DFT results

DFT (LDA) gives tetragonal AlNbO4 (aluminum niobium oxide) (I41md) a hole mass (harmonic mean over directions) of 1.843 m_e.
DFT-r2SCAN predicts that the neutral Ta_V defect in orthorhombic intermetallic Ta2VRu5 (Pbam) (32 atoms per supercell) has a density of states within about 0.4 eV of the Fermi level of 0.487 states/eV per atom.
r2SCAN+D3(BJ) gives rhombohedral Cs4MgP2 (cesium magnesium phosphide) (R-3m) a calculated band gap of 0.82 eV.
HISS gives monoclinic In3NP2 (Cm) a calculated widest gap near the Fermi level of 0.585 eV and a calculated gap between filled and empty levels of 0.585 eV.
SevenNet-0+D3(BJ) (machine-learned potential) predicts that triclinic ordered Ba0.5Sr0.5Al2O4 (P1) has an elastic Debye temperature of 443.6 K.
PET-MAD-S 1.6 (machine-learned potential) predicts that tetragonal intermetallic Mg4AlSn (P4/mmm) has a lowest optical phonon at the zone centre (negative if imaginary) of 100.0 cm⁻¹.
MS1 gives tetragonal intermetallic MgSc2Fe (P4/mmm) a density of states within about 0.2 eV of the Fermi level of 0.237 states/eV per atom.
MS2 gives orthorhombic YbNi2P2 (ytterbium nickel phosphide) (Fmmm) a density of states within about 0.4 eV of the Fermi level of 0.488 states/eV per atom.
DFT-r2SCAN predicts that monoclinic ordered Hf2.5Zr0.5Fe (Cm) (remark: doubtful: the cells may differ in a second way, such as a distortion that only some of them made, so their differences needn't come from the stated change) has a mean distance to the nearest neighbour of 2.582 Å, a β of the conventional cell of 94.06 °, a mean distance from Zr to its 2 nearest neighbours of 2.657 Å and a mean distance from Hf to its 2 nearest neighbours of 2.576 Å.
vdW-DF-cx gives monoclinic SrGe2Sb2 (C2/m) a volume of 28.5 Å³ per atom.
DFT-r2SCAN predicts that a neutral Ga-on-Sb antisite (site 2 of 6) in In7GaSb8 (Pmm2) (32-atom cell, from the pure elements) (remark: doubtful) has a formation energy of 1.35 eV.
HSE12s predicts that a (001) slab of tetragonal MnGaGe (manganese gallium germanide) (I4/mmm) (d_slab = 11.5 Å) has a calculated band gap of 0.00 eV.
HSE03 predicts that the Mg_Nb defect in 1T-NbS2 (25% Mg-doped) has a density of states within about 0.4 eV of the Fermi level of 0.257 states/eV per atom.
HISS predicts that rhombohedral SnIn5Ag3Au3Pd3 (R3) has a density of states within about 0.4 eV of the Fermi level of 0.306 states/eV per atom.
DFT-r2SCAN gives chalcopyrite GaAgS2 (I-42d) a lattice constant a of 5.752 Å. In the lab, GaAgS2 (I-42d) shows a = 5.742, c = 10.26 Å (single crystal).
DFT-HSE06 gives antifluorite K2O a volume of 21.8 Å³ per atom. In the lab, it shows a volume of 22.22 Å³/atom (diffraction).
DFT-r2SCAN predicts that the (100) surface of ZrPd2Cu (Pmmn) (6.8 Å film) has a mean distance to the nearest neighbour of 2.707 Å, a distance between the film's outermost nuclei of 4.515 Å and a shortest distance between two atoms of 2.684 Å.
DFT-PBEsol predicts that the Sn_Pb defect (next to 2 Se and 4 Te) in monoclinic Cd3Pb4SeTe6 (C2/m) (25% Sn-doped) has a lattice constant a of 14.48 Å, a lattice constant b of 4.382 Å, a lattice constant c of 13.07 Å, a mean distance from the doped site to its 6 nearest neighbours of 3.087 Å and a change in volume per atom of -1.119 %.
DFT-HSE06 gives the tetragonal Zn2CdSeTe2(100) surface (I-4m2) (d_slab = 4.3 Å) a mean distance to the nearest neighbour of 2.528 Å, a distance between the film's outermost nuclei of 3.048 Å and a shortest distance between two atoms of 2.376 Å.
DFT-HSE06 gives monoclinic AuCuF6 (gold copper fluoride) (P21/c) (remark: doubtful) an electron effective mass of 0.58 electron masses.
DFT-r2SCAN predicts that the Ag_Fe defect in tetrataenite (FeNi) (1 of 16 replaced) has a substitution energy of 1.44 eV.
r2SCAN+rVV10 predicts that tetragonal intermetallic Ru2Co3Al5 (P4/mmm) has a volume of 12.1 Å³ per atom.
mBEEF gives the Bi_Cr defect in orthorhombic Fr2CrSe2 (francium chromium selenide) (Ibam) (1 of 6 replaced) a density of states within about 0.4 eV of the Fermi level of 0.288 states/eV per atom, a net spin moment of the cell of 21 μB and a largest spin moment on one atom of 4.009 μB.
MVS predicts that hexagonal Y3CBi (P63/mmc) has a calculated band gap of 0.00 eV.
DFT-PBEsol gives monoclinic Au2In3SbP4 (Cm) a volume of 20.2 Å³ per atom.
SevenNet-l3i5+D3(BJ) (machine-learned potential) gives monoclinic ordered MgGe0.5Si0.5O3 (P21/c) a volume of 8.7 Å³ per atom.
r2SCAN+rVV10 gives cubic intermetallic VMnNiGa (F-43m) a calculated band gap of 0.00 eV.
DFT-r2SCAN predicts that a neutral P vacancy (site 6 of 6) in GaB2P3 (P3m1) (48-atom cell) has a mean outward shift of the defect site's first shell of neighbours of 0.695 Å and a largest shift of a host atom of 0.820 Å.
PET-OMat-S (machine-learned potential) gives NiPt7Sn8 (P-3m1) a volume of 20.4 Å³ per atom.
DFT-r2SCAN gives cubic intermetallic VRu2Ga (Fm-3m) a lattice constant a of 5.973 Å. Experimentally, VRu2Ga (Fm-3m) has a = 5.994 Å (powder X-ray diffraction).
DFT-r2SCAN gives cubic V3Se (vanadium selenide) (Pm-3n) a Poisson's ratio (Hill average) of 0.259, a longitudinal speed of sound in a polycrystal of 6.784 km/s, a transverse speed of sound in a polycrystal of 3.871 km/s and an elastic Debye temperature of 544.3 K.
TM gives the monoclinic ordered In0.4Al0.6P0.2As0.8(010) surface (Cm) (d_slab = 6.1 Å) (remark: doubtful: it includes the strain energy of another functional's geometry) a surface energy of 0.80 J/m².